First-principles data

CaGa (space group #63) was studied in DFT (r2SCAN), where its volume equals 25.7 Å³ per atom.
Within DFT (r2SCAN), Ca3Mg7Ag4 (space group C2/m) is found to have a volume of 23.8 Å³ per atom.
Measurements on Sn3(PO4)F3 (R3) find a volume of 17.34 Å³/atom (diffraction). Within DFT (r2SCAN), Sn₃(PO₄)F₃ (space group #146) is found to have a volume of 17.4 Å³ per atom.
Ca₂PdBi₂ (space group #12) was studied in r2SCAN+rVV10, where its volume equals 27.2 Å³ per atom.
Al₃BC₃ (space group #194) was studied in DFT (r2SCAN), where its volume equals 11.4 Å³ per atom.
Within r2SCAN+U, Mg₁₄ZnCrO₁₆ (space group #47) is found to have a volume of 9.4 Å³ per atom.
Within DFT (r2SCAN), Pd₈Au₂Te (space group #71) is found to have a volume of 16.8 Å³ per atom.
AgSnSiSe₄ (space group #82) was studied in r2SCAN+rVV10, where its volume equals 28.3 Å³ per atom.
Within DFT (r2SCAN), La₂Fe₃IrGe₄ (space group #115) is found to have a volume of 18.5 Å³ per atom.
When RbNH2SO3 (Pbca) is measured, the volume is 13.11 Å³/atom (298 K, diffraction). RbNH2SO3 (space group Pbca) was studied in DFT (r2SCAN), where its volume equals 13.1 Å³ per atom.
TaMo₈ (space group #139) was studied in DFT (r2SCAN), where its volume equals 15.9 Å³ per atom.
Experiment gives CoS2 (Pa-3) a volume of 14.16 Å³/atom (295 K, diffraction). CoS₂ (space group #58) was studied in DFT (r2SCAN), where its volume equals 14.4 Å³ per atom.
Within DFT (r2SCAN), CaLa2Mg (space group Immm) is found to have a volume of 34.9 Å³ per atom.
Within r2SCAN+U, Ba₂Fe₃O₈ (space group #2) is found to have a volume of 14.1 Å³ per atom.
Within DFT (r2SCAN), Ta₂MoRh (space group #123) is found to have a volume of 16.3 Å³ per atom.
Within r2SCAN+rVV10, Na₃Tm₃TeSe₈ (space group #166) is found to have a volume of 25.9 Å³ per atom.
Y₄Bi₂Sb (space group #122) was studied in r2SCAN+rVV10, where its volume equals 28.8 Å³ per atom.
Within r2SCAN+rVV10, Cs3LiU2Te6 (space group C2/m) is found to have a volume of 39.2 Å³ per atom.
Within DFT (r2SCAN), Sr₂LaF₈ (space group #71) is found to have a volume of 13.9 Å³ per atom.
MoMnIrGe (space group #216) was studied in DFT (r2SCAN), where its volume equals 14.1 Å³ per atom.
Mn₅GeB₂ (space group #140) was studied in DFT (r2SCAN), where its volume equals 10.7 Å³ per atom.
Within DFT (r2SCAN), Ba₄AgAu₃ (space group #25) is found to have a volume of 34.3 Å³ per atom.
Sc4Pd3Ag (space group P4/mmm) was studied in DFT (r2SCAN), where its volume equals 18.4 Å³ per atom.
Cs₃Sc₂As₃ (space group #11) was studied in r2SCAN+rVV10, where its volume equals 35.9 Å³ per atom.
Measurements on Ca4GaNbO8 (P21/c) find a volume of 13.39 Å³/atom (298 K, diffraction). Within DFT (r2SCAN), Ca₄GaNbO₈ (space group #14) is found to have a volume of 13.4 Å³ per atom.
LaSb₃S₆ (space group #11) was studied in r2SCAN+rVV10, where its volume equals 25.6 Å³ per atom.
Within DFT (r2SCAN), Rb₂NaCeF₈ (space group #119) is found to have a volume of 17.8 Å³ per atom.
Within DFT (r2SCAN), Y₂Ru₂In₃ (space group #12) is found to have a volume of 21.6 Å³ per atom.
Within DFT (r2SCAN), La2FeCo3Si4 (space group P-4m2) is found to have a volume of 16.4 Å³ per atom.
Within r2SCAN+U, CuMn₅(PO₄)₆ (space group #1) is found to have a volume of 11.7 Å³ per atom.
Within DFT (r2SCAN), V₆CrGa (space group #200) is found to have a volume of 13.2 Å³ per atom.
Ca4MgAu (space group F-43m) was studied in DFT (r2SCAN), where its volume equals 32.6 Å³ per atom.